First-principles data

When Si substituting for Al (Si_Al) (2-fold site) in RuAl5 (I4/mcm) (2.5% Si substitution) is calculated with hybrid DFT (HSE06), the DOS within ~0.4 eV of E_F is 0.344 states/eV per atom. We ran MACE-MPA-0 (machine-learned potential) on CuNiAl3 (Cmcm) and found that its mean atomic volume is 13.5 Å^3/atom. We ran PET-OMAD-S+D3(BJ) (machine-learned potential) on an AlGeP(11-20) slab (P3m1) (d_slab = 3.9 Å) and found that its surface energy σ is 1.12 J m-2. We ran hybrid DFT (HSE06) on Sc6AlN7 (I4/mmm) and found that its calculated widest gap in the density of states around E_F is 0.998 eV and its calculated HOMO-LUMO gap is 0.998 eV. When a Ti3Cu2Al4(010) slab (C2/m) (d_slab = 8.5 Å) is calculated with DFT (LDA) (remark: doubtful: it includes the strain energy of another functional's geometry), the surface energy σ is 2.10 J m-2. When a neutral missing Na atom (v_Na) in K3NaZn2Sn2 (Pm) (32 atoms per supercell, pure elements as reference) is calculated with hybrid DFT (HSE06) (remark: doubtful: it includes the strain energy of another functional's geometry), the defect formation enthalpy ΔH_f is 1.09 eV. We ran DFT (PBEsol) on an Y3Rh2Ag(110) slab (P4/mmm) (d_slab = 9.6 Å) and found that its DOS within ~0.2 eV of E_F is 0.625 states/eV per atom. When a freestanding sheet of kermesite (antimony oxysulfide) (P-1) (layer count 2) is calculated with r2SCAN+D3(BJ), the ionization energy is 5.47 eV. When TaNbNi2Al4 (Cm) is calculated with DFT (PBEsol), the mean atomic volume is 14.4 Å^3/atom. When neutral Pd on the Fe site (Pd_Fe) (next to 3 Fe, 8 Ni and 1 Pd) in Fe4PdNi7 (P-1) (calculated in a cell of 24 atoms) is calculated with hybrid DFT (HSE06), the DOS within ~0.4 eV of E_F is 0.293 states/eV per atom, the spin polarisation in the vicinity of the Fermi level is -31.50 %, the total magnetic moment per cell is 35.03 Bohr magnetons and the largest local magnetic moment (spin contribution) is 3.424 Bohr magnetons. When Mo substituting for Zr (Mo_Zr) (site 3 of 3) in HfZr5N5 (P-1) (1-in-15 replacement) is calculated with DFT (PBEsol), the substitutional energy is 2.53 eV. When Sc substituting for Yb (20-fold site) in YbCuAl2 (C2/m) (1 in 9) is calculated with SevenNet-l3i5 (machine-learned potential), the substitutional energy is 0.16 eV. When a sheet of W2N3 (P63/mmc) (2 layers) is calculated with r2SCAN+D3(BJ), the DOS within ~0.2 eV of E_F is 0.353 states/eV per atom. We ran HSEsol on a film, in (10-10) orientation, of CaMgAu2 (around 9 Å in thickness, indices relative to the ordered structure's axes, outermost Au exchanged for Zn) and found that its DOS within ~0.2 eV of E_F is 0.490 states/eV per atom. We ran DFT (r2SCAN) on TiNbNi2Si4 (P4mm) and found that its DOS within ~0.4 eV of E_F is 0.626 states/eV per atom. We ran hybrid DFT (HSE06) on a Ni2AuInSb(11-20) slab (P3m1) (d_slab = 6.3 Å) (remark: doubtful: it includes the strain energy of another functional's geometry) and found that its surface energy σ is 1.05 J m-2. When Sr2MoWO6 (C2/m) is calculated with DFT (PBEsol), the mean atomic volume is 12.4 Å^3/atom. We ran DFT (r2SCAN) on trigonal lithium hexafluorozirconate and found that its a-axis lattice constant is 4.951 Å, its cell length c is 4.641 Å, its ρ_calc is 3.692 g/cm3, its nearest-neighbor distance averaged over all atoms is 2.007 Å and its minimum atomic pair distance r_min is 2.005 Å. When it is measured, a = 4.973, c = 4.658 Å (diffraction). When a neutral missing Ga atom (v_Ga) (5-fold site) in CaPtPdGa2 (P4/nmm) (calculated in a cell of 30 atoms) is calculated with DFT (PBEsol), the DOS within ~0.4 eV of E_F is 0.428 states/eV per atom. We ran HSE12 on In5GaP2Sb4 (Pmm2) and found that its calculated widest gap in the density of states around E_F is 0.566 eV and its calculated HOMO-LUMO gap is 0.566 eV. When a neutral H interstitial defect (H_i) in Sn2Sb2Te5 (P-3m1) (calculated in a cell of 36 atoms) is calculated with r2SCAN+rVV10, the max. displacement of host atoms is 0.158 Å. When delta-tungsten mononitride (P-6m2) is calculated with mBEEF, the mean atomic volume is 10.0 Å^3/atom. As measured, it has a volume of 10.23 Å³/atom (diffraction). When a MgCd2Zn2Se5(11-20) slab (R3m) (d_slab = 8.3 Å) is calculated with DFT (LDA), the ionization energy is 5.99 eV. We ran DFT (r2SCAN) on a LaNi2SnP(100) slab (P4/nmm) (d_slab = 8.5 Å) and found that its DOS within ~0.2 eV of E_F is 0.686 states/eV per atom. We ran PET-OMAD-S (machine-learned potential) on MoW3Pt8 (C2/m) and found that its mean atomic volume is 14.9 Å^3/atom. We ran DFT (r2SCAN) on Cl substituting for Te (Cl_Te) (site 2 of 4) in Cd3STe2 (P1) (1-in-8 replacement) and found that its a-axis lattice constant is 4.482 Å, its unit-cell edge length b is 7.718 Å, its cell length c is 11.80 Å, its mean distance between the dopant and its 4 nearest neighbours is 2.833 Å and its volume change per atom is -0.254 %. We ran DFT (r2SCAN) on a neutral missing Sb atom (v_Sb) in FrSbO3 (P-1) (30 atoms per supercell, pure elements as reference) (remark: doubtful: the cell isn't fully relaxed) and found that its defect formation enthalpy ΔH_f is 13.05 eV. We ran hybrid DFT (HSE06) on a neutral La vacancy (site 3 of 3) in La5Y3Sb8 (R-3m) (32-atom cell, from the pure elements) (remark: doubtful: it includes the strain energy of another functional's geometry) and found that its defect formation enthalpy ΔH_f is 6.44 eV. We ran PBEsol+D3(BJ) on a film, in (010) orientation, of HCdOF (around 11 Å in thickness, indices relative to the ordered structure's axes) and found that its ionization energy is 6.86 eV. When a sheet of Sn2TeSe6 (C2/m) (1 layer) is calculated with vdW-DF-C09, the energy of cleavage is 0.41 J m-2. When Hf4C3S (P63/mmc) is calculated with DFT (r2SCAN), the DOS within ~0.4 eV of E_F is 0.266 states/eV per atom. We ran EV93 on a Co2NiAl3(110) slab (P4/mmm) (d_slab = 8.0 Å) and found that its DOS within ~0.2 eV of E_F is 0.617 states/eV per atom.